Within DFT (PBEsol), AsCa₅P₇ [Cm] (remark: without LO-TO splitting) is found to have a top optical phonon of 462 cm⁻¹.
Within DFT-LDA, F₆MgSi [Fm-3m] is found to have a volume of 11.9 Å³ per atom.
Ba3NiO4 [I4/mmm] was studied in PET-MAD-S 1.6 (machine-learned potential), where its volume equals 17.3 Å³ per atom.
Within DFT (r2SCAN), Fe₂HgY₃ [P4/mmm] (remark: not the ground state; doubtful: it relaxed to a cell whose proportions differ from the given one's by over 8%) is found to have a theoretical band gap of 0.00 eV.
AlSnZn [P6₃mc] was studied in DFT (PBEsol) (remark: without LO-TO splitting), where its top optical phonon equals 215 cm⁻¹.
Within DFT (r2SCAN), Al₂O₃ [C2/m] (remark: without LO-TO splitting) is found to have a top optical phonon of 879 cm⁻¹. In experiments on Al2O3 (corundum, R-3c), the highest zone-centre phonon is 751 cm⁻¹ (ceramic, Raman backscattering).
Within DFT-LDA, Ca2Mg2Au4AlGa [C222] (-4.5% biaxial strain in the (010) plane, other dimensions held) is found to have a theoretical band gap of 0.00 eV.
AuCaSb [P6₃mc] (+1.2% [1-100] uniaxial strain) was studied in PET-OMat-S (machine-learned potential), where its lowest optical phonon at the zone centre (negative if imaginary) equals 43.61 cm⁻¹.
Within HISS, TaNbAu8 [Cmmm] is found to have a density of states within about 0.2 eV of the Fermi level of 0.323 states/eV per atom.
Within DFT-LDA, OsPt₅ [Cmmm] is found to have a density of states within about 0.2 eV of the Fermi level of 1.329 states/eV per atom.
CuRuSn [P4/nmm] was studied in hybrid DFT (HSE06), where its volume equals 15.4 Å³ per atom.
ordered Hf₀.₅Ti₀.₅Se₂ [P2/m] ((100) in-plane biaxial strain of +2%, no out-of-plane cell relaxation) was studied in DFT-LDA, where its density of states within about 0.2 eV of the Fermi level equals 0.257 states/eV per atom, its energy relative to the unstrained cell equals 7.269 meV/atom and its mean in-plane stress, positive in tension equals 2.754 GPa.
Pb4ZnTeSe4 [I4/m] was studied in PET-OMAD-S (machine-learned potential) (remark: without LO-TO splitting), where its top optical phonon equals 136 cm⁻¹.
Within DFT (r2SCAN), FeNi₂Te₄ [C2/m] (ε_biax = +3% in the (001) plane) is found to have a lowest optical phonon at the zone centre (negative if imaginary) of 49.75 cm⁻¹.
Within PET-OMAD-S (machine-learned potential), InGaTe [P3m1] (-1% uniaxial strain along [0001]) is found to have an energy relative to the unstrained cell of 0.080 meV/atom and a uniaxial stress, positive in tension of -0.134 GPa.
Within hybrid DFT (HSE06), CdSnZn [P6₃mc] (constrained to the MgZnSn lattice) is found to have a density of states within about 0.2 eV of the Fermi level of 0.328 states/eV per atom.